We ran r2SCAN meta-GGA on the Sr-Hg-Sn compound Sr3Hg3Sn2 [Cmcm] and found that its volume per atom is 30.2 Å^3/atom. Measurements on Sc2RuIn (P4/mmm) find a volume of 19.23 Å³/atom (293 K, diffraction). We ran r2SCAN meta-GGA on the Sc-Ru-In compound Sc2RuIn [P4/mmm] and found that its volume per atom is 19.3 Å^3/atom.